Crystal & Space group & Case & Functional & Remark & Calculated band-gap energy [eV] & measured \\
\hline
AlGaInSb3 & Cmc21 & - & DFT-HSE06 & - & 0.91 & - \\
α-silver gallium oxide & R-3m & -2% [0001] uniaxial strain & TASK & - & 1.80 & unstrained AgGaO2 (α, R-3m): band gap 2.4 eV \\
GaAl3Sb3As & Pm & - & HLE17 & - & 0.58 & - \\
MgCu2HfTe4 & I-42m & -2% biaxial strain in the (001) plane & LC-ωPBE & - & 6.14 & - \\
TaTi3C2 & Pm & on the lattice of HfTi3C2 & DFT-HSE06 & - & 0.00 & - \\
Si7C & Amm2 & [100], [001] shear strain component = +2.25% & SCAN+rVV10 & - & 0.00 & - \\
AlKSiO4 & I-4 & biaxially strained by +1.2% in the (110) plane & DFT-HSE06 & - & 6.36 & - \\
In3GaAlSb5 & R3m & +1.5% shear strain between [0001] and [1-100] & DFT-HSE06 & - & 0.33 & - \\
K4SiGeP4 & I222 & -1% [001] uniaxial strain & DFT-HSE06 & - & 1.85 & - \\
Cd4ZnBeSe6 & Cm & at the lattice parameters of BeZnCd4S6 & HSE12s+SOC & - & 2.45 & - \\
Be4RbAs3 & P4/mmm & - & DFT-HSE06 & - & 1.09 & - \\
Sc4Ge2Br3Cl & Cm & at the lattice parameters of Y4Ge2Br3Cl & DFT (LDA) & - & 0.28 & - \\
Cs2Pb2BrCl5 & Cm & - & B3LYP & - & 4.51 & - \\
BeZnSe2 & I-42d & on the lattice of BeCdSe2 & DD-RSH-CAM & - & 3.37 & - \\
MgZnS2 & P3m1 & +1.2% biaxial strain in the (0001) plane & DFT-HSE06 & - & 3.59 & - \\
B2 iron monosilicide & - & biaxially strained by -2% in the (110) plane & DFT-r2SCAN & - & 0.00 & unstrained FeSi (P213): band gap 0.06 eV (electrical transport) \\
AlIn4Sb3P2 & Cm & biaxially strained by +1% in the (001) plane, cell otherwise fixed & Hartree-Fock & doubtful: the k-mesh, or the interpolation on it, may be too coarse & 5.85 & - \\
wurtzite cadmium sulphide & - & -1.5% [1-100] uniaxial strain & DFT-HSE06 & - & 2.14 & unstrained CdS (P63mc): band gap 2.58 eV (at 1.3 K) \\
LiCrBr4 & I-4 & - & AM05 & - & 0.00 & - \\
SnCu2BeTe4 & I-4 & -1.6% [100] uniaxial strain & HISS & - & 1.20 & - \\
HgMg2Te3 & Cc & - & DFT (LDA) & - & 1.09 & - \\
Zn3SiGe2P6 & C2 & - & PBEsol+D3(BJ) & - & 0.31 & - \\
GaInAsSb & I212121 & - & r²SCAN+D3(BJ) & doubtful: so small a gap may close between the k-points & 0.03 & - \\
rock-salt TaC & Fm-3m & -1.6% biaxial strain in the (110) plane & HSE03+SOC & - & 0.00 & - \\
In2ZnCo6Sc3 & C2/m & - & HISS+SOC & - & 0.00 & - \\
Ru2ZrGe & Fm-3m & at the lattice parameters of TiRu2Ge & DFT-HSE06 & - & 0.74 & - \\
ScCo2Sn & Fm-3m & at 20 GPa & DFT (LDA) & - & 0.00 & - \\
HfAs2O6F2 & P-3m1 & - & HSE06+D3 & - & 5.90 & - \\
Mg3CdGe8 & R-3m & - & DFT (LDA) & - & 0.00 & - \\
Sn2Se2S & Pm & - & r²SCAN+rVV10 & - & 0.00 & - \\
Ga2Li2Se3Te & C2 & biaxially strained by -2% in the (010) plane & DD-r²SCANH+SOC & - & 3.34 & - \\
stannite-type CCdTS & - & +2.4% [001] uniaxial strain & DFT-HSE06 & - & 1.20 & unstrained Cu2CdSnS4 (stannite, I-42m): band gap 1.24 eV (300 K, direct, average or recommended value) \\